[r2SCAN] trigonal ordered In0.5Sc0.5N (space group P-3m1): volume = 14.1 Å³/atom
[CHGNet 0.3.0 (machine-learned potential)] RbPrSe2 (space group R-3m): volume = 34.1 Å³/atom [measured: volume 32.34 Å³/atom (153 K, diffraction)]
[r2SCAN] Ti3MoAl2 (space group P-3m1), +0.75% uniaxial strain along [0001]: volume = 16.0 Å³/atom
[PBEsol] Cd2GeSiN4 (space group I-42m): volume = 12.3 Å³/atom
[PBEsol] SrTlO6I (space group P312), -1% uniaxial strain along [1-100]: volume = 15.3 Å³/atom
[MACE-MPA-0 (machine-learned potential)] trigonal Sn4CuAuPd2 (space group P-3m1): volume = 21.1 Å³/atom
[r2SCAN] orthorhombic Sb (elemental antimony) (space group Cmmm): volume = 29.4 Å³/atom [measured: Sb (R-3m): volume 29.99 Å³/atom (78 K, diffraction)]
[HSE06] rhombohedral AgSc5SeS7 (space group R3m): volume = 22.5 Å³/atom